Calculated properties

| Compound | Space group | System | Functional | Computed Eg^dir [eV] | expt. |
|---|---|---|---|---|---|
| Rb2Se3 | Cmc21, no. 36 | -2.25% uniaxial strain along [010], other dimensions held | HSE06@PBE | 1.390 | - |
| SnSSe | R3m, no. 160 | - | r2SCAN+D3(BJ) | 0.601 | - |
| ceria (CeO2) | Fm-3m | +1% uniaxial strain along [110] | HSE06 | 3.611 | unstrained CeO2 (cubic fluorite, Fm-3m): smallest direct gap = 3.27 eV (powder, UV-vis absorption) |
| SnGeO4 | Pnc2, no. 30 | -1.5% biaxial strain in the (001) plane | PBE0@PBE | 4.151 | - |